Calculated properties

Compound & Symmetry & Functional & Bulk modulus [GPa] & lab value \\
\hline
face-centered cubic Co & - & DFT (r2SCAN) & 212 & bulk modulus = 187 GPa (fcc) \\
MnB$_4$ & P2$_1$/c, monoclinic & DFT (LDA) & 303 & bulk modulus = 254 GPa (monoclinic, Peierls-distorted, synchrotron powder X-ray diffraction in diamond anvil cell) \\
BiLu$_3$Sb$_2$ & P$\bar{3}$m1, trigonal & DFT (r2SCAN) & 65 & - \\
La$_2$Se$_3$O$_9$ & Cc, monoclinic & DFT (r2SCAN) & 57 & - \\
Mg3IrO6 & R-3 & DFT (r2SCAN) & 144 & - \\
Ca3GeSe4 & R-3m & r2SCAN+rVV10 & 56 & - \\
RuLa$_4$N$_5$ & Immm, orthorhombic & r2SCAN+rVV10 & 147 & - \\
Ca2YSi5 & Amm2 & r2SCAN+rVV10 & 64 & - \\
FeSb$_2$ & Pnnm, orthorhombic & DFT (r2SCAN) & 82 & bulk modulus = 84 GPa (orthorhombic marcasite-type, high-pressure compression experiment) \\
Nb$_3$RbSe$_3$ & P2$_1$/m, monoclinic & DFT (r2SCAN) & 28 & - \\
Al$_8$Fe$_3$Mg$_9$Si$_{12}$O$_{48}$ & C2, monoclinic & r2SCAN+U & 177 & - \\
LiMg2N2 & P-3m1 & DFT (r2SCAN) & 105 & - \\